Simulation summary

tetragonal YLuB4C4 (#83) by GGA-PBEsol → longitudinal acoustic velocity (polycrystalline average) 7.769 km/s, shear sound speed (polycrystalline) 4.668 km/s, elastic-constant Debye temperature TD 720.2 K
rhombohedral CeIr3 (#166) by r²SCAN → formation enthalpy -0.67 eV atom⁻¹
Nb2AsP (Pc), (010) surface, 14.3 Å film by GGA-PBEsol → surface energy 2.18 J/m2
CuO (P42/mmc) by PET-OMat-S (machine-learned potential) → atomic volume 11.1 Å3/atom [experimental value: CuO (C2/c): volume 10.13 Å³/atom (diffraction)]
Pd3AgCu2Sn2 (Pm) by GGA-PBE → calculated bandgap 0.00 eV
W2MoS5Se (Cm), sheet, 2 layers by HSE06@PBE (remark: doubtful) → ionisation energy 5.64 eV
trigonal MgZn5S3Se3 (#156) by GGA-PBEsol → lattice parameter along the a axis 3.920 Å, unit-cell parameter c 19.25 Å
trigonal ScInAlN3 (#156), (11-20) facet, 4.7-Å-thick slab by GGA-PBEsol → nearest-neighbor distance averaged over all atoms 2.084 Å, separation of the film's two opposite outermost atomic planes 3.429 Å, shortest nearest-neighbor distance 1.945 Å
KMo2AgC2 (P-6m2), Pt substituting for Ag, 1 in 4 by GGA-PBE → lattice parameter along the a axis 3.156 Å, unit-cell parameter c 10.88 Å, average distance from the impurity site to the 12 nearest atoms 3.015 Å, relative change in volume per atom -1.202 %
cubic MgZnAl4O8 (#216) by rigid-ion Morse (force field) → atomic volume 9.4 Å3/atom
aluminum arsenide, (110)-oriented slab, film thickness ~12 Å by r²SCAN → ionisation energy 5.62 eV
WSSe, two-dimensional (2D) nanosheet by revPBE (remark: doubtful) → E_vac − E_CBM 3.70 eV
β-germanium nitride (#176), (0001) facet, 7.7-Å-thick slab by HSE06@PBE → calculated smallest direct gap 2.060 eV
trigonal SnGe2SeTe2 (#156), Ga_Ge defect (3-fold site), 1 out of 8 by PET-OMat-S (machine-learned potential) → substitution energy E_sub -0.23 eV
rhombohedral Zn5SeTe4 (#160), (11-20) facet, 8.5-Å-thick slab by HSE → calculated bandgap 2.67 eV
BiSb3Se3Te3 (Pm) by PBE+D3 (remark: doubtful: the gap is so narrow that the bands may be inverted) → conduction-band effective mass 0.12 m0